Computed values

tetragonal CrPt4Ni3 (space group I4/mmm, tetragonal)
functional: DFT (LDA)
V/N: 12.6 A^3/atom

tetragonal NbCoNO (space group P4/nmm, tetragonal)
functional: LDA (VWN)
near-Fermi-level density of states (DOS, window half-width ≈ 0.2 eV): 0.435 states/eV per atom

trigonal Ti2VS2Se4 (space group P3m1, trigonal)
functional: r2SCAN+D3(BJ)
V/N: 21.1 A^3/atom

tetragonal ZnAt2 (space group I-42d, tetragonal)
functional: PET-MAD-S 1.6 (machine-learned potential)
remark: doubtful: it relaxed to a cell whose proportions differ from the given one's by over 8%
lowest zone-center optical phonon frequency (negative if imaginary): 33.21 cm-1

Li2ZrF6 (space group P-31m)
functional: WC
elastic tensor component C33: 110.5 GPa
elastic tensor component C44: 50.60 GPa
Poisson's ratio (Hill): 0.234
aggregate compressional wave velocity V_P: 5.548 km/s
transverse sound velocity v_t of the polycrystalline aggregate: 3.270 km/s
θ_D^el: 482.4 K

trigonal PbNb2S6 (space group P-31m, trigonal)
functional: DFT-r2SCAN
remark: doubtful: the gap is so narrow that the bands may be crossed or inverted
calculated band gap: 0.03 eV

U3O8 (space group Cmmm), started as C222
functional: HSE12s
remark: doubtful
calculated band gap: 2.42 eV
expt.: U3O8 (Amm2): band gap 1.89 eV (film, UV-vis spectroscopy)

tetragonal NdNb2Al4 (space group I4/mmm, tetragonal)
functional: PET-OMat-S (machine-learned potential)
V/N: 19.2 A^3/atom

tetragonal NpCo2Ge2 (space group I4/mmm, tetragonal)
functional: PBEsol+U
V/N: 15.2 A^3/atom

C13H10N4Se5 (space group C2)
functional: r2SCAN+D3(BJ)
remark: doubtful: the cells may differ in a second way, such as a distortion that only some of them made, so their differences needn't come from the stated change
calculated minimum direct band gap: 0.919 eV

trigonal NiCu2 (space group P-3m1, trigonal)
functional: PET-OMat-S (machine-learned potential)
V/N: 11.3 A^3/atom

hexagonal AgNiS2 (space group P63/mmc, hexagonal)
functional: rMS-RPBEl
V/N: 17.7 A^3/atom

rhombohedral Pb3Hg4STe6 (space group R3m, rhombohedral)
functional: mBEEF
remark: doubtful: the gap is so narrow that the bands may be crossed or inverted
calculated minimum direct band gap: 0.064 eV

tetragonal CoNi3Al4 (space group P4/mmm, tetragonal)
functional: DFT-r2SCAN
mass per unit volume: 6.079 g/cc
average nearest-neighbor distance: 2.473 Å
lattice parameter a: 5.700 Å
c-axis length: 2.884 Å
average distance from the Co site to its 8 nearest neighbors: 2.468 Å

monoclinic Cd5ZnS5Se (space group Cm, monoclinic)
functional: DFT-r2SCAN
lattice parameter a: 15.31 Å
b lattice parameter: 4.115 Å
c-axis length: 9.841 Å
mass per unit volume: 4.809 g/cc
average nearest-neighbor distance: 2.487 Å
lattice parameter β (conventional cell): 105.1 deg

trigonal PdAu5Ga2Bi2 (space group P3m1, trigonal)
functional: PET-OMat-S (machine-learned potential)
remark: doubtful: it relaxed to a cell whose proportions differ from the given one's by over 8%
K_0: 64 GPa

orthorhombic MgZn3STe3 (space group Amm2, orthorhombic), -1% uniaxial strain along [100]
functional: DFT-HSE06
calculated band gap: 1.36 eV

orthorhombic BaSrZr2O6 (space group Imm2, orthorhombic), -1% uniaxial strain along [100]
functional: rigid-ion Morse (force field)
E(ε) − E(0): 1.041 meV/atom
tension-positive uniaxial stress: -2.299 GPa

wurtzite GaAs (space group P63mc)
functional: PET-OMAD-S (machine-learned potential)
V/N: 22.7 A^3/atom
expt.: GaAs (F-43m): volume 22.59 Å³/atom (diffraction)

cubic CrFe3Se4 (space group P-43m, cubic)
functional: DFT-r2SCAN
near-Fermi-level density of states (DOS, window half-width ≈ 0.2 eV): 0.403 states/eV per atom
electron spin polarization in an energy window around E_F: -20.46 %
largest atomic spin magnetic moment: 3.232 μ_B

orthorhombic Sr2Nb2O7 (space group Cmc21, orthorhombic), -3% biaxial strain in the (001) plane
functional: DFT-r2SCAN
lattice parameter a: 3.846 Å
b lattice parameter: 26.10 Å
c-axis length: 5.927 Å
mass per unit volume: 5.283 g/cc
average nearest-neighbor distance: 1.995 Å
minimum first-shell distance around O: 1.803 Å
expt.: Sr2Nb2O7 (Cmc21): a = 3.933, b = 26.726, c = 5.683 Å (on the paper's own axes); unstrained Sr2Nb2O7 (Cmc21): density 5.206 g/cm³ (from XRD lattice parameters)

tetragonal CaLaMg (space group I4mm, tetragonal)
functional: DFT-PBEsol
remark: without LO-TO splitting
top zone-centre optical mode: 194 cm-1

KAlSe2 (space group I4/mcm)
functional: revTPSS
median energy of optical transitions: 6.150 eV

rhombohedral Na5InF8 (space group R-3m, rhombohedral), started as R-3m
functional: sX-LDA
calculated band gap: 6.74 eV